Calculated properties

- Co₄C₂AsCl (No. 187): revTPSS (remark: doubtful: it includes the strain energy of another functional's geometry) formation energy per atom 0.15 eV per atom
- Hg₃Mg₃Se₅S (No. 8), (001) plane strained biaxially by +0.5%: PET-OMat-S (machine-learned potential) energy relative to the unstrained structure 0.344 meV/atom, mean in-plane normal stress in the tension-positive convention 0.395 GPa
- CuAuGe₂ (No. 164), (101̄0) plane strained biaxially by -1%: PBE D(E) averaged from about 0.2 eV below to about 0.2 eV above EF 0.348 states/eV per atom, mean carrier speed at the Fermi energy 9.972 10⁵ m/s, energy relative to the unstrained structure 1.179 meV/atom, mean in-plane normal stress in the tension-positive convention -1.037 GPa
- GaInS₂ (No. 187): PBE+D3 harmonic mean of the directional hole effective masses 0.336 m0
- Ti₈C₅ (No. 166), (112̄0) plane strained biaxially by +0.5%: PET-OMat-S (machine-learned potential) atomic volume 12.5 Å³/atom
- V6BC3 (Amm2): r2SCAN atomic volume 9.3 Å³/atom
- YI (P-3m1): vdW-DF-cx D(E) averaged from about 0.2 eV below to about 0.2 eV above EF 1.392 states/eV per atom, mean carrier speed at the Fermi energy 2.089 10⁵ m/s, VRH shear modulus G 14.55 GPa, VRH Young's modulus 37.12 GPa, C11 59.40 GPa, C12 25.27 GPa
- TlMn₂V (No. 225): r2SCAN (remark: doubtful) D(E) averaged from about 0.2 eV below to about 0.2 eV above EF 0.586 states/eV per atom, mean carrier speed at the Fermi energy 3.859 10⁵ m/s, spin polarization P close to the Fermi level -31.04 %, VRH shear modulus G 26.94 GPa, VRH Young's modulus 73.31 GPa, C11 94.11 GPa
- Mo₂SeTe₃ (No. 156): rev-vdW-DF2 unit-cell parameter a 3.475 Å, length of lattice vector c 13.79 Å, volumetric mass density 7.523 g/cc, average nearest-neighbour interatomic distance 2.672 Å, shortest Se–X distance (X in the first shell) 2.569 Å, longest Se bond length in the first coordination shell 2.569 Å
- Sr5Si3 (I4/mcm): MS2 (remark: doubtful) D(E) averaged from about 0.4 eV below to about 0.4 eV above EF 0.432 states/eV per atom
- NiFe₂Mn₃ (No. 25): MEAM (force field) minimum optical phonon frequency ω_min at the Γ point (imaginary modes negative) 73.25 cm^-1
- Rh₃V₂Ge (No. 194): PBE magnetic moment 0.00 μB/atom
- galena (PbS): rev-vdW-DF2 atomic volume 26.5 Å³/atom; vs expt.: volume 25.98 Å³/atom (200 K, diffraction)
- In8Te2Se3S3 (P3m1): HSEsol theoretical smallest valence-to-conduction band gap at the same k-point 0.833 eV
- ZnPtCd₂ (No. 123): RPBE D(E) averaged from about 0.2 eV below to about 0.2 eV above EF 0.367 states/eV per atom, mean carrier speed at the Fermi energy 9.109 10⁵ m/s
- MoW₂ (No. 164), (0001) plane strained biaxially by -0.75%: PBEsol strain along the (0001) plane normal 0.667 %
- HgCd₂F₆ (No. 164), +3% biaxial strain parallel to (0001), zero out-of-plane strain: MACE-MPA-0 (machine-learned potential) energy relative to the unstrained structure 13.66 meV/atom, mean in-plane normal stress in the tension-positive convention 4.698 GPa
- Ga₃In₃N₂As₄ (No. 6): PBEsol formation energy per atom -0.09 eV per atom
- LiMg2 (P-3m1), +0.75% uniaxial strain along [11-20]: PET-OMat-S (machine-learned potential) atomic volume 21.8 Å³/atom
- V₃CoHgO₁₀ (No. 12): PBE+U unit-cell parameter a 21.89 Å, unit cell dimension b 3.661 Å, length of lattice vector c 12.17 Å, conventional-cell β 100.9 deg
- PbGe₃ (No. 156): LDA minimum optical phonon frequency ω_min at the Γ point (imaginary modes negative) 36.71 cm^-1
- Zn₆Cd₂SeS₅Te₂ (No. 35): PBE (remark: doubtful) harmonic mean of the directional hole effective masses 0.262 m0
- TiP (Fm-3m): r2SCAN K0 143 GPa
- wurtzite InN: HSE03 theoretical smallest valence-to-conduction band gap at the same k-point 0.536 eV; vs expt.: band gap 0.7 eV (photoluminescence)
- Ruddlesden-Popper Sr2TiO4 (I4/mmm), -0.75% biaxial strain in the (100) plane: PET-MAD-S 1.6+D3(BJ) (machine-learned potential) minimum optical phonon frequency ω_min at the Γ point (imaginary modes negative) 125.6 cm^-1
- Pt₂SnSe₆ (No. 164), uniaxial strain ∥ [11̄00]: -2.4%: PBE+D3(BJ) unit-cell parameter a 3.737 Å, length of lattice vector c 15.80 Å, volumetric mass density 8.409 g/cc, average nearest-neighbour interatomic distance 2.576 Å, shortest Pt–X distance (X in the first shell) 2.507 Å, longest Pt bond length in the first coordination shell 2.535 Å
- 2H-InAs: r2SCAN minimum optical phonon frequency ω_min at the Γ point (imaginary modes negative) 42.02 cm^-1
- CuPbOS (No. 47): PBE atomic volume 18.3 Å³/atom
- CuAgYBaO₅ (No. 99): PBE theoretical bandgap 0.00 eV
- WSSe, 2D slab: HSE06@PBE (remark: doubtful) electron affinity χ 2.89 eV
- In₂S₂Te (No. 139): r²SCAN+D3(BJ) theoretical bandgap 0.00 eV
- ZnCdGeSiO6 (R3), +3% uniaxial strain along [0001]: r2SCAN (remark: doubtful) harmonic mean of the directional hole effective masses 2.386 m0